Calculated properties

monoclinic ordered Ge₀.₇₅Si₀.₂₅ [Cm], +6.75% shear, axes [001] and [010] | GFN1-xTB (tight binding) | total energy per atom referenced to zero strain: 14.81 meV/atom | τ: 2.910 GPa
rock-salt aluminum arsenide | GFN1-xTB (tight binding) | volume per atom: 16.6 A^3/atom; vs expt.: AlAs (F-43m): volume = 22.67 Å³/atom (diffraction)
MgZn2O3 [Cm], Cm order with 44% unlike pairs | DFT (PBEsol) | formation energy per atom: -1.86 eV per atom
cubic Pd₃Ru [Pm3̄m] | SevenNet-l3i5 (machine-learned potential) | longitudinal wave velocity of the polycrystalline aggregate: 4.840 km s⁻¹ | polycrystalline transverse sound velocity: 2.232 km s⁻¹ | θ_D from elastic constants: 303.6 K
hexagonal Nb₃Te₄ [P6₃/m] | MACE-MPA-0 (machine-learned potential) | volume per atom: 26.4 A^3/atom; vs expt.: volume = 25.69 Å³/atom (diffraction)
Au2In [P63/mmc] | PW91 | near-Fermi-level density of states (DOS, window half-width ≈ 0.2 eV): 0.242 states/eV per atom
tetragonal SrSn₂O₃ [P4/nmm] | rev-vdW-DF2 | volume per atom: 21.4 A^3/atom
trigonal YGaAlN₃ [P3m1] | PBE0 | theoretical band-gap energy: 2.84 eV
orthorhombic Ag₅CuSn₂ [Pmm2], -3% uniaxial deformation along [100] | DFT (PBE) | near-Fermi-level density of states (DOS, window half-width ≈ 0.2 eV): 0.286 states/eV per atom
trigonal WMoS₂Se₂ [P3m1], at 2 GPa | GFN1-xTB (tight binding) | average electron effective mass: 1.10 m_e
orthorhombic KTlAl₂F₈ [Cmmm], -1% (001) biaxial strain | PET-OMat-S (machine-learned potential) | total energy per atom referenced to zero strain: 1.015 meV/atom | average in-plane stress (tensile positive): -1.176 GPa
monoclinic LuScTa₂O₈ [Cm], -3% uniaxial deformation along [100] | DFT (PBE) | average electron effective mass: 0.95 m_e